Calculated properties

1. CuSbF6 [Fm-3m]: DFT (LDA) density of states within about 0.2 eV of the Fermi level 0.388 states/eV per atom, largest spin moment on one atom 0.000 μB
2. trigonal RbCrSe₂O₈ [P3̄, no. 147], with the lattice vectors of RbCrS₂O₈: mBJ (remark: doubtful) mean electron effective mass 3.69 m_e
3. orthorhombic Au₃Ag [Pmm2, no. 25]: HISS mean Fermi velocity 14.05 10⁵ m/s
4. tetragonal V₂Pb [I4/mmm, no. 139]: vdW-DF-C09 formation energy 0.3 eV/atom
5. tetragonal RhPdNi₂Sn₂ [P4mm, no. 99]: DFT (LDA) (remark: doubtful: it includes the strain energy of another functional's geometry) formation energy -0.3 eV/atom
6. trigonal Ga₄NP₃ [P3m1, no. 156]: EV93 reflectance at 589 nm 27.89 %, refractive index at 589 nm 3.225, extinction coefficient at 589 nm 0.200, refractive index at 193 nm 1.816, extinction coefficient at 193 nm 2.769
7. trigonal Sr₃HfTiMnO₉ [P3m1, no. 156]: DD-r2SCANH net magnetic moment 0.2 μB/atom
8. Cs2SiF6 [Fm-3m]: DFT-r2SCAN mean electron effective mass 0.52 m_e
9. orthorhombic Ta₂W₃Pb [Cmmm, no. 65]: DFT (LDA) density of states within about 0.2 eV of the Fermi level 0.610 states/eV per atom
10. orthorhombic Ag₂UO₄ [Cmmm, no. 65]: r2SCAN+D3(BJ) formation energy -1.8 eV/atom
11. Cu2GeTe3 [Cm], Cm order: DFT-HSE06 computed band gap 0.0 eV
12. RbCrVCl6 [P-31c], +1.5% biaxial strain in the (0001) plane, other dimensions held: DFT-HSE06 computed band gap 2.1 eV
13. hexagonal MnWP₂ [P6₃/mmc, no. 194]: DFT-HSE06 (remark: doubtful) spin polarisation near the Fermi level -35.69 %
14. monoclinic Ba₃Sr₂PbO₆ [C2, no. 5], with the lattice vectors of Ba₃Sr₂CaO₆: DFT-r2SCAN mean electron effective mass 0.66 m_e
15. hexagonal HfTaSi [P6̄2m, no. 189]: DFT-r2SCAN density of states within about 0.2 eV of the Fermi level 0.849 states/eV per atom
16. cubic Hg₄P₆N₁₂O [I4̄3m, no. 217]: DFT (LDA) (remark: without LO-TO splitting) highest zone-center phonon frequency 1154 cm-1
17. monoclinic Hf₂Co₃Ni₄ [C2/m, no. 12], biaxial ε_∥ = -0.8%, (010) plane: DFT-r2SCAN lattice constant a 4.560 Å, lattice constant b 8.144 Å, lattice constant c 6.264 Å, density 11.42 g/cm³, mean distance to the nearest neighbour 2.408 Å, shortest distance from Ni to its first shell of neighbours 2.360 Å
18. rhombohedral NaScBi₂O₆ [R3, no. 146]: SevenNet-0 (machine-learned potential) shear modulus (Hill average) 37.95 GPa, Young's modulus (Hill average) 99.13 GPa, elastic constant C11 152.5 GPa, elastic constant C12 73.19 GPa, elastic constant C13 56.91 GPa, elastic constant C33 106.0 GPa
19. orthorhombic CrB, +4.5% shear deformation between [001] and [100]: PET-OMat-S (machine-learned potential) energy relative to the unstrained cell 13.91 meV/atom, shear stress 11.93 GPa
20. tetragonal MnAg₉Au₂ [P4/mmm, no. 123], with the lattice vectors of MnPd₉Au₂: revTPSS density of states within about 0.4 eV of the Fermi level 0.322 states/eV per atom, spin polarisation near the Fermi level -31.00 %, largest spin moment on one atom 3.933 μB
21. beta-GaSe, -1% uniaxial strain parallel to [112̄0]: rev-vdW-DF2 volume 25 Å³/atom; vs measured: unstrained GaSe (P63/mmc): volume = 24.24 Å³/atom (diffraction)
22. triclinic C₆H₁₂AgN₂O₈ [P1̄, no. 2]: DFT-r2SCAN density of states within about 0.4 eV of the Fermi level 0.097 states/eV per atom
23. trigonal BaMoSbO₆ [P3̄1c, no. 163]: DFT-HSE06 computed band gap 0.0 eV
24. WAs2 [Cmc21], -1% uniaxial strain along [001]: DFT-r2SCAN density of states within about 0.2 eV of the Fermi level 0.183 states/eV per atom, energy relative to the unstrained cell 1.235 meV/atom, uniaxial stress, positive in tension -2.253 GPa
25. tetragonal Nb₅Ni [P4/mmm, no. 123]: PET-OMat-S (machine-learned potential) lowest optical phonon at the zone centre (negative if imaginary) 58.91 cm⁻¹
26. orthorhombic CO [Pnma, no. 62]: rev-vdW-DF2 (remark: doubtful) hole mass (harmonic mean over directions) 4.990 m_e
27. Ti4CoCu3 [Pmm2], on the lattice of Sc4CoCu3: DFT-r2SCAN mean distance to the nearest neighbour 2.581 Å, mean distance from the Ti site to its 7 nearest neighbours 2.746 Å
28. cubic Mn₆FeInO₂ [Fm3̄m, no. 225]: DFT-r2SCAN volume 14 Å³/atom
29. monoclinic Mg₃CrN₄ [C2/m, no. 12]: DFT-r2SCAN volume 12 Å³/atom
30. orthorhombic Ba₃IrO₅ [Immm, no. 71]: DFT-PBEsol density of states within about 0.2 eV of the Fermi level 0.312 states/eV per atom
31. cubic TaCo₂Al [Fm3̄m, no. 225], biaxial ε_∥ = +2%, (110) plane: OFR2 net magnetic moment 0.5 μB/atom; vs measured: unstrained TaCo2Al (Fm-3m): saturation moment per atom = 0.375 μB
32. Mn3Zn11 [Immm], -1% biaxial strain in the (001) plane: MACE-MPA-0 (machine-learned potential) energy relative to the unstrained cell 1.401 meV/atom, mean in-plane stress, positive in tension -1.531 GPa